Simulation summary

At the r²SCAN+rVV10 level, RaMn2O3 (C2/m, no. 12) shows a largest spin moment on one atom of 4.149 μB.
According to MS0, CuPbF6 (P-1, no. 2) has a largest spin moment on one atom of 0.820 μB.
According to PBEsol+SOC, cubic double perovskite barium holmium tantalate (remark: doubtful) has a largest spin moment on one atom of 3.718 μB and a largest orbital moment on one atom, in size of 3.079 μB.
According to r2SCAN, C substituting for O (next to 3 Al) in MgAl2O4 (Cmcm) (6.25% C) (remark: doubtful: two programs disagree under PBEsol) has a largest spin moment on one atom of 1.049 μB.
At the r²SCAN+rVV10 level, the (100) trirutile nickel tantalate surface (thickness t = 7.1 Å) shows a largest spin moment on one atom of 1.684 μB.
At the PBEsol level, the (101) CeRuAsO surface (P4/nmm, no. 129) (thickness t = 3.6 Å) shows a largest spin moment on one atom of 0.000 μB.
At the rVV10 level, an atomically thin sheet of MnSn2O2Cl2 (C2/m, no. 12) (1L) (remark: not the ground state) shows a largest spin moment on one atom of 4.160 μB.
According to mBEEF, NiSnO3 (R3c) has a largest spin moment on one atom of 1.634 μB.
At the HSE06 level, MoPO4F (C2/c, no. 15) shows a largest spin moment on one atom of 1.726 μB.
According to HSE06, MgScTiS4 (Imma, no. 74) has a largest spin moment on one atom of 0.873 μB.
According to TM, Ta substituting for Sc (site 1 of 2) in cubic Sc2O3 (Ia-3) (1 in 16) has a largest spin moment on one atom of 0.861 μB.
At the r2SCAN level, neodymium dioxide (C2/m, no. 12) shows a largest spin moment on one atom of 2.679 μB.
According to r²SCAN+rVV10, the (100) double perovskite SFRO surface (I4/m, no. 87) (thickness t = 11.0 Å) (remark: doubtful) has a largest spin moment on one atom of 3.665 μB.
At the HISS level, ErSeI (Pmmn, no. 59) (remark: not the ground state) shows a largest spin moment on one atom of 2.999 μB.
According to r2SCAN, the (10-10) BaCoO2 surface (P3121, no. 152) (thickness t = 6.6 Å) has a largest spin moment on one atom of 2.432 μB.
According to SOGGA11, wurtz-stannite Cu2FeSiS4 has a largest spin moment on one atom of 3.167 μB. Measurements on it find an ordered moment of 2.9 μB (for Fe, give or take 0.1, at 2 K, by neutron diffraction, on a powder).